Computed values

r²SCAN run on YPt2B [P6222] finished: electron-phonon resistivity at 300 K = 69.0 micro-ohm cm
GGA-PBEsol run on Pb3Zr2N2S2 [P-3m1] finished: formation energy = -0.92 eV atom⁻¹
r²SCAN+rVV10 run on B2 KCl finished: density = 2.38 g/cm³, signed distance to the hull of all other phases (positive above) = 30 meV/atom, E_coh per atom = 3.38 eV atom⁻¹; vs experiment: KCl (Fm-3m): cohesive energy = 656 kJ/mol (heats of formation); KCl (sylvine, Fm-3m): density = 1984 kg/m³, or 1.984 g/cm³
GGA-PBEsol run on Sn2AsSe [R-3m] finished: formation energy = -0.23 eV atom⁻¹
HSE06 run on monoclinic CsHBr4 [Cm, #8] finished: theoretical minimum direct band gap = 3.46 eV
a learned potential, which relaxed it where DFT didn't run on AgSbO3 [Cmcm] finished: MLFF-relaxed volume = 12.21 Å³ per atom, E_form (relaxed and evaluated with an ML potential) = -1.161 eV atom⁻¹, ΔE_hull from MLFF-only structural relaxation = 63 meV/atom
DD-r²SCANH with spin-orbit coupling run on rhombohedral CsTaO3 [R3m, #160] finished: theoretical band-gap energy = 5.36 eV
HSE06 run on tetragonal AgCuI2 [I-42d, #122] finished: theoretical minimum direct band gap = 2.43 eV
r²SCAN run on cubic KScPb [F-43m, #216] finished: mean atomic volume = 35.5 Å³ per atom
r²SCAN run on tetragonal Zn2SnSiSb4 [I-4, #82] finished: formation energy = -0.06 eV atom⁻¹
r²SCAN run on NiAs-type MnSe [P63/mmc, #194] finished: mean atomic volume = 19.7 Å³ per atom; vs experiment: MnSe (P63mc): volume = 24.70 Å³/atom (diffraction)
GGA-PBEsol run on triclinic Na2Ca(CO3)2 [P1, #1] finished: mean atomic volume = 12.2 Å³ per atom; vs experiment: Na2Ca(CO3)2 (Pbca): volume = 12.20 Å³/atom (296 K, diffraction)
GGA-PBEsol run on cubic MgPtAs [F-43m, #216] finished: mean atomic volume = 18.4 Å³ per atom
r²SCAN run on orthorhombic Tl8B2Se6BrCl [Amm2, #38] finished: ε∞ (r2SCAN) = 6.24
r²SCAN run on hexagonal CaAl2P2 [P63/mmc, #194] finished: formation energy = -0.89 eV atom⁻¹
the Bethe-Salpeter equation (on r²SCAN's bands) run on triclinic ZrOSCl6 [P-1, #2] finished: Bethe-Salpeter binding energy Eb of the first singlet exciton = 1.534 eV, energy of the first bright exciton relative to the lowest singlet = 71 meV, total oscillator strength of the first bright excitonic transition = 0.37 per nm³, first bright exciton's oscillator strength in its most strongly absorbed polarisation = 1.1 per nm³, E(S1) − E(T1) = 899.8 meV
r²SCAN run on YIn6P7S28 [I-4] finished: formation energy = -0.56 eV atom⁻¹
r²SCAN run on orthorhombic Na2TeO4 [Imma, #74] (remark: without LO-TO splitting) finished: ω_max(Γ) = 780 cm-1
r²SCAN run on orthorhombic Ba2In [Pnma, #62] finished: formation energy = -0.43 eV atom⁻¹
HSE06 run on tetragonal KCdI [P4/nmm, #129] finished: net magnetic moment μ = 0.00 μB/atom
isotropic Eliashberg theory in PBEsol run on SrYPt2As2 [P63/mmc] finished: isotropic Eliashberg Tc = 0.6 K
r²SCAN run on Cs2BaCeO4 [I-4] finished: net magnetic moment μ = 0.00 μB/atom
r²SCAN run on trigonal Mg3Ni2CuH3 [P-3m1, #164] finished: density = 4.54 g/cm³, E_coh per atom = 2.98 eV atom⁻¹, DOS at the Fermi level = 0.203 per eV per atom
r²SCAN run on orthorhombic SrPoO3 [Pnma, #62] finished: ε∞ (r2SCAN) = 6.97
PBEsol, fully quasi-harmonic run on orthorhombic NiGe [Pnma] finished: direction-averaged CLTE (PBEsol, full QHA, T = 300 K) = 12.6 ppm/K
r²SCAN+rVV10 run on tetragonal CaGa2Al [I41/amd, #141] finished: density = 4.19 g/cm³, E_coh per atom = 3.49 eV atom⁻¹, DOS at the Fermi level = 0.337 per eV per atom
r²SCAN run on W3SiP2 [P-62m] finished: electron-phonon resistivity at 300 K along the direction of highest conductivity = 11.36 micro-ohm cm, maximum-to-minimum directional resistivity ratio = 2.28, phonon-limited resistivity at 77 K from the Ziman formula (r2SCAN) = 2.52 micro-ohm cm, phonon-limited temperature coefficient of resistivity α (r2SCAN, 300 K) = 0.38 % per K, Drude relaxation time at 300 K (r2SCAN) = 11.4 fs, Drude plasma frequency calculated with r2SCAN = 4.86 eV
r²SCAN run on monoclinic Rh3S4 [C2/m, #12] finished: formation energy = -0.53 eV atom⁻¹
vdW-DF-cx run on tetragonal TlNbO3 [P4mm, #99] finished: formation energy = -2.16 eV atom⁻¹
r²SCAN run on orthorhombic LaBN2 [Cmc21, #36] (remark: without LO-TO splitting) finished: ω_max(Γ) = 1215 cm-1
r²SCAN, from the optical spectrum run on CsRbSn4 [F-43m] finished: plasma frequency ωp of the free electrons = 6.23 eV
r²SCAN+rVV10 run on cubic MgAs [F-43m, #216] (remark: the magnetic order is undecided) finished: maximum on-site magnetic moment = 0.21 μ_B, saturation magnetic polarisation Js = 0.09 T, magnitude of the spin polarisation P at the Fermi energy = 1 %, energetic preference for ferromagnetism over the lowest-lying alternative ordering = 1 meV per magnetic atom